DFT results

## AsB₄N₂P [P3m1], at a pressure of 3 GPa
HISS results
atomic volume: 9 Å³/atom

## MgN₂Sn [I-42d]
PBEsol results
mh* (harmonic average over directions): 0.350 m_0
G_VRH: 59.15 GPa
Young's modulus E in the Hill approximation: 153.8 GPa
elastic stiffness c11: 166.4 GPa
elastic stiffness c12: 103.0 GPa

## HLiO₃Pr₂ [Immm]
mBEEF results
remark: doubtful: so small a gap may close between the k-points
computed band-gap energy: 0.0 eV

## AgPSe [Pnma]
PET-OMAD-S (machine-learned potential) results
remark: without LO-TO splitting
maximum zone-center phonon frequency (no LO-TO splitting): 419 1/cm

## FeMo3Al2 [P3m1]
r2SCAN results
remark: not the ground state
atomic volume: 15 Å³/atom

## GeSi [Imm2], (001) biaxial strain, ε = -1.6%
GW (G0W0@r2SCAN) results
computed band-gap energy: 0.6 eV
experiment: Si0.5Ge0.5 (alloy, amorphous): optical gap 1.45 eV (film, hydrogenated a-Si,Ge:H, about 50 at.% Ge, glow discharge, Tauc plot)

## As₄Ba₄InTl₃ [Cm]
PBEsol results
atomic volume: 33 Å³/atom

## Cd₂Ni₃Si [R-3m]
HSE06 results
electronic density of states near the Fermi level (within about 0.2 eV): 0.243 states/eV per atom

## Br₃ClKOV [P1]
r2SCAN results
remark: doubtful
one-third of the trace of the high-frequency dielectric tensor: 4.573
mean long-wavelength refractive index: 2.139

## AuPbZr [P-6m2]
PET-OMAD-S (machine-learned potential) results
heat of formation: -0.2 eV/atom

## Ga₃GdO₆ [C2/m]
PBEsol results
bulk modulus B: 130 GPa

## TiCo2Al [Fm-3m], on the lattice of TiAg2Al
WC results
electronic density of states near the Fermi level (within about 0.2 eV): 0.622 states/eV per atom
avg. Fermi velocity vF: 2.959 10⁵ m/s
near-EF spin polarization: 29.10 %
largest local magnetic moment (spin contribution): 0.940 Bohr magnetons

## NTi₂ [R-3m], at a pressure of 8 GPa
PBEsol results
remark: without LO-TO splitting
maximum zone-center phonon frequency (no LO-TO splitting): 665 1/cm

## Al₆As₄PSb [P3m1]
rSCAN results
atomic volume: 23 Å³/atom

## MgO₃Ti [Pnma], lattice parameters set to MgSiO₃ values
rigid-ion Morse (force field) results
remark: without LO-TO splitting
maximum zone-center phonon frequency (no LO-TO splitting): 989 1/cm
experiment: unstrained MgO3Ti (R-3): highest zone-centre phonon 714 cm⁻¹ (powder, 293 K, Raman spectroscopy)

## As₂BaNiRu [I-4m2]
r2SCAN results
density: 7.213 g/cm³
average nearest-neighbor distance ⟨dNN⟩: 2.597 angstrom
lattice constant a: 3.956 angstrom
c: 13.15 angstrom
average distance from the Ru site to its 4 nearest neighbors: 2.396 angstrom

## Rb2AgAlBr6 [Fm-3m]
PBEsol results
lowest q = 0 optical phonon frequency ν_opt (minus sign if imaginary): -29.33 1/cm
ne − no: 0.000

## I₅In₄Rb [I4/m], (001) biaxial strain, ε = +0.75%
HSE06 results
out-of-plane strain normal to (001): -0.189 %

## RuY₃Zn₂ [P4/mmm]
TPSS results
atomic volume: 21 Å³/atom

## Al₂Ta₂Ti [P4/mbm]
r2SCAN results
electronic density of states near the Fermi level (within about 0.2 eV): 0.582 states/eV per atom

## Au2Te2Se [C2/m]
PET-MAD-S 1.6 (machine-learned potential) results
G_VRH: 27.35 GPa
Young's modulus E in the Hill approximation: 73.14 GPa
ν_VRH: 0.337
isotropic aggregate VP: 3.317 km s⁻¹
transverse sound velocity vt of the polycrystalline aggregate: 1.644 km s⁻¹
θD from the mean sound velocity: 190.7 K

## Al₃Ru₂Ti [Amm2]
PET-OMat-S (machine-learned potential) results
G_VRH: 75.17 GPa
Young's modulus E in the Hill approximation: 193.9 GPa
highest zone-center phonon frequency of the computed cell: 390.6 1/cm
enthalpy of mixing ΔH_mix from the I4/mmm end members RuAl₂ and RuTi₂: 36.26 meV per atom
ν_VRH: 0.289
isotropic aggregate VP: 6.342 km s⁻¹

## C₄HfSiTi₆ [P-6m2]
PET-MAD-S 1.6 (machine-learned potential) results
heat of formation: -0.9 eV/atom

## AgInMgNi [F-43m]
r2SCAN results
density: 7.691 g/cm³
average nearest-neighbor distance ⟨dNN⟩: 2.778 angstrom
lattice constant a: 6.415 angstrom
average distance from the Ni site to its 8 nearest neighbors: 2.778 angstrom